First-principles data

monoclinic LiAgZn4Al2O8 (space group Pm) | r²SCAN | volume: 11.6 Å³/atom
triclinic Ga6Te5Se (space group P-1) | r2SCAN+rVV10 | volume: 29.5 Å³/atom
Ni5Si3 (space group C2/c) | r²SCAN | volume: 11.2 Å³/atom
orthorhombic MgAlAsTe (space group Pca2_1) | r2SCAN+rVV10 | volume: 27.4 Å³/atom
tetragonal iron gallium silicide Fe5Ga2Si (space group I4/mmm) | r²SCAN | volume: 12.2 Å³/atom
tetragonal lithium zinc aluminum telluride LiZn2AlTe4 (space group I-42m) | r²SCAN | volume: 29.2 Å³/atom
triclinic LiCd2Zn2AlS6 (space group P1) | r2SCAN+rVV10 | volume: 21.1 Å³/atom
MnZr(BO3)2 (space group R-3) | r2SCAN+U | volume: 10.4 Å³/atom
monoclinic copper gallium aluminum oxide Cu3GaAl10O18 (space group C2/m) | r²SCAN | volume: 9.8 Å³/atom
Zr3Ta2BeGa3 (space group P63/mcm) | GGA-PBEsol | volume: 17.0 Å³/atom
Ti2NbC2 (space group C2/c) | r²SCAN | volume: 12.5 Å³/atom
tetragonal Zr-Co compound Zr2Co (space group I4/mcm) | r²SCAN | volume: 18.6 Å³/atom; vs lab value: volume 18.62 Å³/atom (diffraction)
TaRe2Rh3 (space group P2/c) | r²SCAN | volume: 14.5 Å³/atom
Hf26N35 (space group C2/m) | r²SCAN | volume: 13.2 Å³/atom
orthorhombic barium bismuth oxide BaBi2O6 (space group Pnma) | HSE | volume: 15.4 Å³/atom
tetragonal Ru-Ir compound RuIr4 (space group I4/m) | r²SCAN | volume: 14.1 Å³/atom